First-principles data

MACE-MPA-0 (machine-learned potential) run on AgInS2 [P63/mmc] finished: V/N = 21 Å³/atom [experiment: AgInS2 (R-3m): volume = 19.76 Å³/atom (diffraction)]
GFN1-xTB (tight binding) run on CoNi3Si8 [P4/mmm], +2% biaxial strain parallel to (001) finished: V/N = 15 Å³/atom